Simulation summary

Task: estimate the HSE06 result for NaSbI4 (C2/m).
Answer: computed minimum direct band gap 2.17 eV

Q: What does Boltzmann equation in r²SCAN, with Ca's mass set to 65.4 give for SnCaO3 (R-3) (temperature: 300, mass of: Ca, mass: 65.4)?
A: The coherence fraction κC/(κP + κC) at 300 K from r2SCAN BTE calculations with one element's mass modified is 2.17 %, the four-phonon contribution to the total scattering rate of heat-carrying phonons at 300 K with one element's mass modified (BTE, r2SCAN) is 3.1 %, the mean free path above which phonons carry half of the heat at 300 K (Boltzmann transport equation, r²SCAN, altered mass for one element) is 85.0 nm, the BTE-calculated LTC along the a axis at 300 K using r2SCAN with one element assigned a different mass is 12.79 W/m·K, the κl,b (300 K, BTE, r2SCAN, mass substitution on one element) is 12.79 W/m·K and the c-axis lattice thermal conductivity at 300 K from the Boltzmann transport equation in r2SCAN with the atomic mass of one element altered is 9.14 W/m·K.

Q: What does r2SCAN give for Y4Ti3O12 (P1)?
A: The bulk elastic modulus is 150 GPa.

Task: estimate the r2SCAN result for PtVO4 (I41md).
Answer: atomic volume 10.3 A^3/atom

Q: What does r²SCAN+rVV10 give for Bi2Ga2Se5 (P-3m1)?
A: The formation energy per atom is -0.40 eV atom⁻¹.

Task: estimate the r²SCAN+rVV10 result for Ta2N (P-31m).
Answer: plasma frequency anisotropy ωp,mid/ωp,max along the principal axes 0.63, planar-surface αs 47 %, T_vis (daylight, 10 nm thick film) 20 %, quasi-static Q_LSPR (−ε1/ε2) at 633 nm 0.00, reflectance at 633 nm 52 % and difference in reflectivity between polarization directions at a wavelength of 633 nm 14 points

Task: estimate the r2SCAN result for a (100) slab of Mn4AgSe8 (F-43m).
Answer: vacuum work function 5.51 eV

Q: What does r²SCAN+rVV10 give for Tl5Hg2Te5 (C2/m)?
A: The shear elastic modulus is 10 GPa and the tensile modulus is 26 GPa.

Task: estimate the r²SCANh result for trigonal NbLiO3.
Answer: magnetization M 0.00 μ_B/atom

Task: estimate the HSE06 result for Mo2ScO6 (P2_1/c).
Answer: electronic contribution to the dielectric constant 7.69, frequency of the lowest Γ-point optical mode 133 1/cm and highest Γ-point phonon frequency including LO–TO splitting 822 1/cm

Task: estimate the r²SCAN+U with the gap of HSE06, with independent particles result for Ni5ZrO4(BO3)2 (Pnma) (gap: HSE06, wavelength: 248, period: 100, width: 30, height: 150).
Answer: Re(ñ) of the film at 248 nm 2.39 and film k at 248 nm 0.06

Q: What does HSE06 give for Zn2SrN2 (P-3m1)?
A: The computed minimum direct band gap is 1.65 eV, the ρ_calc is 6.09 g/cm³ and the formation energy ΔEcp relative to the most competing phases is 14 meV atom⁻¹.
In experiments on it, the band gap is 1.6 eV (powder).